According to DFT-PBEsol, Al₂InP₂Sb (Imm2) has a computed bandgap energy of 0.51 eV.
According to PBEsol+DMFT, LuNbO₄ (lutetium niobate) (Pban) has a computed bandgap energy of 4.83 eV.
According to hybrid DFT (HSE06), Be2CdZn2Te5 (I-4m2) has a V/N of 27.4 A^3/atom.
At the v2-sregTM level, VTaHf₂C₄ (Cmmm) shows a computed bandgap energy of 0.00 eV.
According to DFT (LDA), V4NiGaC2 (P-6m2) has a computed bandgap energy of 0.00 eV.
At the hybrid DFT (HSE06) level, GaIn₂Cd₃P₃Se₃ (Cm) shows an a of 7.208 Å, a b-axis length of 12.49 Å, a c of 7.367 Å, a ρ_calc of 5.119 g/cm3, a ⟨dNN⟩ of 2.509 Å and an interaxial angle β in the conventional cell of 109.0 degrees.
According to rev-vdW-DF2, GaIn₂AsSb₂ (P3m1) has a formation energy from the elements of -0.11 eV/atom.
At the DFT-PBEsol level, Pb₂Co₂ScCa (P3̄m1) (remark: without LO-TO splitting) shows a top zone-centre optical mode of 232 cm-1.
According to DFT-PBEsol, MgSrSi (P4₂/mmc) has a V/N of 29.2 A^3/atom.
At the DFT-PBEsol level, GaBa₂O₃Cl (P4/nmm) (fixed Ba₂InO₃Cl cell) (remark: without LO-TO splitting) shows a top zone-centre optical mode of 615 cm-1.
According to DFT-PBEsol, NiAl (nickel monoaluminide) (Pmmn) has a lowest optical phonon frequency at Γ (imaginary shown as negative) of 107.1 cm-1.
At the r2SCAN+D3(BJ)-ATM+SOC level, AuCaAs (P6̄m2) (ε = +4.5% along [11̄00], all other strain components zero) shows a near-Fermi-level density of states (DOS, window half-width ≈ 0.2 eV) of 0.223 states/eV per atom, a Fermi velocity averaged over the Fermi surface of 3.975 10⁵ m/s, a strain energy of 19.81 meV atom⁻¹ and a uniaxial stress (tension positive) of 5.971 GPa.
In experiments on unstrained CdS (F-43m), the volume is 24.81 Å³/atom (diffraction). According to PBEsol+D3, rock-salt CdS (Fm-3m) (-0.5% uniaxial strain along [111]) has a V/N of 19.4 A^3/atom.
At the hybrid DFT (HSE06) level, La₃P₂Se (Immm) shows a computed bandgap energy of 0.00 eV.
According to r2SCAN+D3(BJ), Na₂RbSbO₄ (I4̄2m) has a static dielectric constant ε0 of 6.0.
At the DFT-PBEsol level, Li₄NF (R3̄m) (remark: without LO-TO splitting) shows a top zone-centre optical mode of 642 cm-1.
According to PBEsol+DMFT, Cu₄CdSrO₆ (Pmm2) has a maximum long-time d-shell magnetic moment in the paramagnetic phase of 0.817 μ_B and a largest unscreened (instantaneous) d-shell local moment of 0.928 μ_B.
At the DD-RSH-CAM level, Ir₄S₃OCl₄ (P3m1) shows a computed lowest direct band-gap energy E_dir of 2.833 eV.
At the r2SCAN+rVV10 level, SnPbCaSrO₆ (Pc) shows a V/N of 13.4 A^3/atom.
At the DD-RSH-CAM level, TiLiNO (P6̄m2) (fixed LiZrNO cell) shows a computed bandgap energy of 1.74 eV.
At the HSEsol level, GaPt₂Hf (P6₃/mmc) (remark: without LO-TO splitting) shows a top zone-centre optical mode of 233 cm-1.
According to hybrid DFT (HSE06), In5P4Sb (Imm2) (-3.6% biaxial strain in the (100) plane) has a computed lowest direct band-gap energy E_dir of 1.045 eV.
According to GLLB-SC, CaMg2Sb2 (P-3m1) (+2% biaxial strain in the (0001) plane) has an effective mass of electrons of 0.32 m_0.
At the DFT-PBEsol level, LiAgSrGe₂ (I4̄m2) shows a C33 of 100.5 GPa, a C44 of 42.07 GPa, a VRH Poisson's ratio of 0.231, a longitudinal acoustic velocity (polycrystalline average) of 4.329 km s⁻¹, a polycrystalline shear wave velocity of 2.559 km s⁻¹ and a ΘD (elastic) of 308.6 K.
According to hybrid DFT (HSE06), AcRbSe₂ (P6₃/mmc) (remark: without LO-TO splitting) has a top zone-centre optical mode of 170 cm-1.
According to PET-OMat-S (machine-learned potential), CdAu₂I₄ (P4̄2m) has an arithmetic mean of the Voigt and Reuss shear moduli of 5.46 GPa, an aggregate Young's modulus Y (VRH) of 14.59 GPa, a C11 of 19.31 GPa, a C12 of 11.89 GPa, a C13 of 12.92 GPa and a C33 of 18.90 GPa.
According to DD-r2SCANH, Zr₂PtS₃Se₃ (P3m1) has a computed bandgap energy of 0.97 eV.
At the PET-OMat-S+D3(BJ) (machine-learned potential) level, ScInAl2N4 (P-4m2) shows a C44 of 83.22 GPa, a VRH Poisson's ratio of 0.319, a longitudinal acoustic velocity (polycrystalline average) of 7.538 km s⁻¹, a polycrystalline shear wave velocity of 3.887 km s⁻¹ and a ΘD (elastic) of 557.5 K.
At the DFT-PBEsol level, PbZnCa (P6₃mc) (under an applied pressure of 0.5 GPa) shows an a of 4.692 Å, a c of 7.501 Å, a ρ_calc of 7.260 g/cm3, a ⟨dNN⟩ of 2.883 Å and an avg. NN distance at the Pb site (10 neighbors) of 3.124 Å.
Experiment gives unstrained GaSe (P63/mmc) a volume of 24.13 Å³/atom (diffraction). According to HSE06+D3, gamma-gallium selenide (R3m) (uniaxial strain ε = +1.6% along [112̄0]) has a V/N of 25.3 A^3/atom.
According to DFT-PBEsol, AlInPdBa (R3m) has a C13 of 29.72 GPa, a C33 of 68.36 GPa, a C44 of 17.44 GPa, a direction-averaged ωp of 4.299 eV, an intraband plasma energy for polarisation parallel to the basal plane of 4.924 eV and a Drude plasma energy ħω_p along the c axis of 2.636 eV.
According to AM05, La₆As₃P (Cm) (uniaxial strain ε = +1% along [100]) has a near-Fermi-level density of states (DOS, window half-width ≈ 0.2 eV) of 0.879 states/eV per atom.